brownmillerite-type GaMnSr2O5 by DFT-r2SCAN => average volume per atom 13.3 Å³ per atom [expt.: volume 13.39 Å³/atom (diffraction)]
TlSn2Te3 [Immm] by DFT-r2SCAN => average volume per atom 32.6 Å³ per atom
Mn [P4132] by DFT-r2SCAN => average volume per atom 14.3 Å³ per atom [expt.: volume 12.59 Å³/atom (diffraction)]
Ir4Ni5 [I4/mmm] by DFT-r2SCAN => average volume per atom 12.3 Å³ per atom